Computed values

crystal, symmetry, case, functional, average volume per atom [Å³/atom], experiment
PdAgF4, C2/m, -, SCAN+rVV10, 14.2, -
PbV2O6, P-31m, -, r²SCAN, 12.7, -
CdS, R3m, P = 4.5 GPa, r²SCAN, 23.8, CdS (F-43m) at ambient pressure: volume = 24.81 Å³/atom (diffraction)
Y5Ge3, P6_3/mcm, P = 3 GPa, r²SCAN, 24.2, -